Computed values

1. Ce2ZrO6 (space group P-3m1): LDA (VWN) (remark: doubtful: it includes the strain energy of another functional's geometry) total-energy difference E − E_Immm -5.85 meV atom⁻¹
2. gallium antimonide-I, -4.5% biaxial (111) strain at constant perpendicular cell length: PBE+D4 computed direct band gap 0.425 eV [experimental value: unstrained GaSb (zincblende, F-43m): band gap = 0.7 eV (300 K)]
3. Cs2TiWI6 (space group P-3m1): PET-MAD-S 1.6 (machine-learned potential) heat of formation -0.92 eV atom⁻¹
4. ordered ZnGa0.5Al1.5O4 (space group Cm), +2% strain applied along the [010] axis: GGA-PBEsol longest Zn bond length in the first coordination shell 1.960 angstrom, mean transverse normal strain -0.714 %